First-principles data

Q: What does r2SCAN give for orthorhombic MnMgGe (#62)?
A: The largest atomic moment is 3.71 μB, the magnetisation is 0.00 T, the size of the spin polarisation at Fermi level is 0.00 % and the lead of parallel spins over the best other order is -157 meV per magnetic atom.
In the lab, MnMgGe (P4/nmm) shows an ordered moment of 2.9 μB (powder, for Mn, 2 K, neutron diffraction).

Q: What does r2SCAN give for monoclinic Ni4CoFe (#12)?
A: The largest atomic moment is 3.06 μB, the magnetisation is 1.34 T, the size of the spin polarisation at Fermi level is 56 % and the lead of parallel spins over the best other order is 76 meV per magnetic atom.

Q: What does r²SCAN+rVV10 give for tetragonal NbF4 (#139)?
A: The largest atomic moment is 0.41 μB, the magnetisation is 0.00 T and the lead of parallel spins over the best other order is -96 meV per magnetic atom.

Task: estimate the r2SCAN result for LiMnCuAl (F-43m).
Answer: largest atomic moment 3.91 μB, magnetisation 0.88 T, size of the spin polarisation at Fermi level 97 % and lead of parallel spins over the best other order 138 meV per magnetic atom

Q: What does revTPSS give for MnB (Cmcm)?
A: The largest atomic moment is 1.76 μB, the magnetisation is 1.27 T, the size of the spin polarisation at Fermi level is 0.00 % and the lead of parallel spins over the best other order is 25 meV per magnetic atom.
Experiment gives it a saturation moment per atom of 0.77 μB (10 K, vibrating-sample magnetometry).

Q: What does r2SCAN give for tetragonal Mn2NSe (#122)?
A: The largest atomic moment is 3.40 μB, the magnetisation is 0.00 T, the size of the spin polarisation at Fermi level is 0.00 % and the lead of parallel spins over the best other order is -127 meV per magnetic atom.

Q: What does r²SCAN+U give for cubic MgCu12Y2O16 (#202)?
A: The largest atomic moment is 0.60 μB, the magnetisation is 0.00 T and the lead of parallel spins over the best other order is -63 meV per magnetic atom.

Q: What does r2SCAN give for rhombohedral Pd3Co2 (#166)?
A: The largest atomic moment is 2.11 μB, the magnetisation is 0.83 T, the size of the spin polarisation at Fermi level is 66 % and the lead of parallel spins over the best other order is 7 meV per magnetic atom.

Task: estimate the r2SCAN result for orthorhombic CoZrB4 (#65) (remark: the magnetic order is undecided).
Answer: largest atomic moment 0.31 μB, magnetisation 0.08 T, size of the spin polarisation at Fermi level 11 % and lead of parallel spins over the best other order -2 meV per magnetic atom

Q: What does r2SCAN give for Mg2TaON2 (P63/mmc)?
A: The largest atomic moment is 0.27 μB, the magnetisation is 0.00 T and the lead of parallel spins over the best other order is -41 meV per magnetic atom.

Task: estimate the r2SCAN result for hexagonal Ni5O4S (#194).
Answer: largest atomic moment 1.58 μB, magnetisation 0.00 T and lead of parallel spins over the best other order -220 meV per magnetic atom

Task: estimate the r2SCAN result for hexagonal Nb2MgN3 (#194) (remark: the magnetic order is undecided).
Answer: largest atomic moment 0.10 μB, magnetisation 0.10 T, size of the spin polarisation at Fermi level 37 % and lead of parallel spins over the best other order 4 meV per magnetic atom

Q: What does r²SCAN+U give for Co2MnGa2O8 (C2/m)?
A: The largest atomic moment is 2.61 μB, the magnetisation is 0.00 T and the lead of parallel spins over the best other order is -2 meV per magnetic atom.

Q: What does r²SCAN+rVV10 give for hexagonal PdCa6Si2 (#189) (remark: the magnetic order is undecided)?
A: The largest atomic moment is 0.05 μB, the magnetisation is 0.01 T and the size of the spin polarisation at Fermi level is 9 %.

Task: estimate the r2SCAN result for Fe5AlS8 (R-3m).
Answer: largest atomic moment 3.33 μB, magnetisation 0.14 T, size of the spin polarisation at Fermi level 96 % and lead of parallel spins over the best other order -349 meV per magnetic atom

Q: What does r²SCAN+rVV10 give for tetragonal Y2LaSr2Se4I2 (#107) (remark: the magnetic order is undecided)?
A: The largest atomic moment is 0.12 μB, the magnetisation is 0.01 T and the size of the spin polarisation at Fermi level is 21 %.

Q: What does r2SCAN give for triclinic VNbO2Cl4 (#1)?
A: The largest atomic moment is 0.39 μB, the magnetisation is 0.00 T and the lead of parallel spins over the best other order is -4 meV per magnetic atom.

Task: estimate the r2SCAN result for trigonal NiCuSe2 (#164).
Answer: largest atomic moment 1.02 μB, magnetisation 0.19 T, size of the spin polarisation at Fermi level 65 % and lead of parallel spins over the best other order 38 meV per magnetic atom

Task: estimate the r2SCAN result for rhombohedral B9C7N8 (#160) (remark: the magnetic order is undecided).
Answer: largest atomic moment 0.08 μB, magnetisation 0.03 T and size of the spin polarisation at Fermi level 53 %

Task: estimate the r2SCAN result for Ba(O2)3 (C2/c).
Answer: largest atomic moment 0.47 μB, magnetisation 0.41 T and lead of parallel spins over the best other order 2 meV per magnetic atom

Q: What does r²SCAN+U give for monoclinic Mn4CaO5 (#12)?
A: The largest atomic moment is 4.24 μB, the magnetisation is 0.00 T and the lead of parallel spins over the best other order is -48.6 meV per magnetic atom.

Q: What does r2SCAN give for cubic Fe2Li2KRb3F12 (#224) (remark: the magnetic order is undecided)?
A: The largest atomic moment is 4.03 μB, the magnetisation is 0.00 T and the lead of parallel spins over the best other order is -2 meV per magnetic atom.

Task: estimate the r²SCAN+U result for Cu4NiRh2SnO8 (P2/m).
Answer: largest atomic moment 1.69 μB, magnetisation 0.00 T and lead of parallel spins over the best other order -3 meV per magnetic atom

Q: What does OFR2 give for cubic GaMn3 (#225)?
A: The largest atomic moment is 3.06 μB, the magnetisation is 0.00 T, the size of the spin polarisation at Fermi level is 97 % and the lead of parallel spins over the best other order is -88 meV per magnetic atom.
When GaMn3 (I4/mmm) is measured, the ordered moment is 3 μB (powder, for Mn, neutron diffraction). When GaMn3 (cubic D0_3, Fm-3m) is measured, the saturation magnetisation is 0.113 T (film, 300 K, on V-buffered MgO, possible atomic disorder).